Computed values

When MgNbNi<sub>2</sub>Sn<sub>2</sub> in R3m, No. 160 is calculated with r2SCAN, the cell volume per atom is 18.1 Å^3/atom.
When As<sub>2</sub>CaCoNi in I-4m2, No. 119 is calculated with r2SCAN, the cell volume per atom is 16.3 Å^3/atom.
We ran r2SCAN+rVV10 on F<sub>4</sub>Rh in P2<sub>1</sub>/c, No. 14 and found that its cell volume per atom is 12.0 Å^3/atom.
When PtSiP in Pbca is calculated with r2SCAN, the cell volume per atom is 16.0 Å^3/atom.
When KBi4F13 in I-4 is calculated with r2SCAN, the cell volume per atom is 14.4 Å^3/atom.
When NH4B6PO10(OH)4·H2O (P-1) is measured, the volume is 9.69 Å³/atom (295 K, diffraction). When NH4B6PO10(OH)4·H2O in P-1 is calculated with r2SCAN+rVV10, the cell volume per atom is 9.1 Å^3/atom.
We ran r2SCAN on CaNiY in Cmcm, No. 63 and found that its cell volume per atom is 27.2 Å^3/atom.
When EuGd2BeO5 (P21/c) is measured, the volume is 12.01 Å³/atom (diffraction). When EuGd2BeO5 in P21/c is calculated with r2SCAN, the cell volume per atom is 12.0 Å^3/atom.